DFT results

Within GFN1-xTB (tight binding), SiC (Cmmm) (-0.8% biaxial strain in the (001) plane) is found to have a volume per atom of 15 Å³ per atom. In the lab, unstrained SiC (R3m) shows a volume of 10.36 Å³/atom (diffraction). ScYRb$_{2}$S$_{4}$ (P2/m, No. 10) was studied in r2SCANh, where its volume per atom equals 26 Å³ per atom.